First-principles data

SevenNet-0 (machine-learned potential) gives HfO6Pb2Zr (space group P4mm) a volume per atom of 14.9 Å3/atom.
When Ta (Im-3m) is measured, the volume is 18.06 Å³/atom (diffraction). PBE predicts that tantalum (Ta) (space group Im-3m) has a volume per atom of 18.3 Å3/atom.
PBEsol predicts that MgCdO2 (space group P4/mmm) has a volume per atom of 11.6 Å3/atom.
PET-OMAD-S (machine-learned potential) gives AlIn5P6 (space group P31m) a volume per atom of 24.5 Å3/atom.
r2SCAN predicts that AsMg6Sb3 (space group Cm) has a volume per atom of 25.0 Å3/atom.
PET-OMAD-S (machine-learned potential) predicts that B2FeNi (space group Pmn2_1) has a volume per atom of 7.7 Å3/atom.
PBEsol gives Cs2H6Mn (space group Fm-3m) a volume per atom of 19.1 Å3/atom.
PET-OMat-S (machine-learned potential) gives AlAsInSb (space group Pmm2) a volume per atom of 29.7 Å3/atom.
PET-OMat-S (machine-learned potential) gives Ag2Ni5 (space group C2/m) a volume per atom of 12.7 Å3/atom.
PET-MAD-S 1.6 (machine-learned potential) predicts that AsGa2In4P2Sb3 (space group P1) has a volume per atom of 28.4 Å3/atom.
PBEsol predicts that SSe2TeZn4 (space group Pm) has a volume per atom of 22.9 Å3/atom.
PBE gives BaPt2Sb6Sr (space group Amm2) a volume per atom of 28.2 Å3/atom.
PET-MAD-S 1.6 (machine-learned potential) gives AlIn4N2Sb3 (space group R3m) a volume per atom of 25.2 Å3/atom.
PET-OMat-S (machine-learned potential) predicts that NiPdGe2 (space group Pmn21) has a volume per atom of 15.2 Å3/atom.
In experiments on HgLi3 (Fm-3m), the volume is 17.65 Å³/atom (diffraction). PBE gives HgLi3 (space group Fm-3m) a volume per atom of 17.4 Å3/atom.
PBEsol gives Pt3NiSi4 (space group Cm) a volume per atom of 14.1 Å3/atom.